DFT results

When orthorhombic Ag1 Mo1 Ru5 W1 in Amm2, orthorhombic is calculated with PBEsol, the calculated band gap is 0.00 eV.
We ran r2SCAN on Ca2Ir4InSi3 in P-4m2 and found that its mean density of states in a window of roughly ±0.2 eV centred on E$_F$ is 0.371 states/eV per atom, its G$_{VRH}$ is 50.60 GPa, its isotropic Young's modulus in the Voigt–Reuss–Hill (VRH) scheme is 137.0 GPa, its elastic stiffness coefficient c$_{11}$ is 212.3 GPa, its elastic stiffness coefficient c$_{12}$ is 125.1 GPa and its elastic stiffness coefficient c$_{13}$ is 124.7 GPa.
We ran r2SCAN on tetragonal Pd4 V5 W3 in I4mm, tetragonal (I4mm ordered phase, 33% dissimilar pairs) and found that its volumetric mass density is 11.74 g/cm^3, its average nearest-neighbor distance is 2.614 Å, its cell parameter a is 4.314 Å and its c lattice constant is 18.73 Å.
We ran PBEsol on tetragonal S1 Si1 U1 in P4/nmm, tetragonal and found that its net magnetic moment μ is 0.55 μ_B/atom.
We ran HSE06 on tetragonal Al2 Ba2 O5 in P4/mmm, tetragonal (cell parameters taken from Ba$_2$Sc$_2$O$_5$) and found that its calculated smallest direct gap is 2.755 eV.
In experiments on unstrained Mo2S3 (P21/m), the volume is 16.48 Å³/atom (diffraction). When monoclinic molybdenum(III) sulfide in P2$_1$/m, monoclinic (+0.5% [010] uniaxial strain) is calculated with PBEsol, the volume per atom is 16.0 Å3/atom.
We ran BEEF-vdW on cubic Br6 Rb2 Ta1 in Fm-3m, cubic and found that its E$_{form}$ is -1.49 eV/atom.
We ran PBEsol+DMFT on cubic Al1 Co7 in Fm-3m, cubic ((001) biaxial strain, ε$_∥$ = +2.25%, ε$_⊥$ = 0) and found that its calculated band gap is 0.00 eV.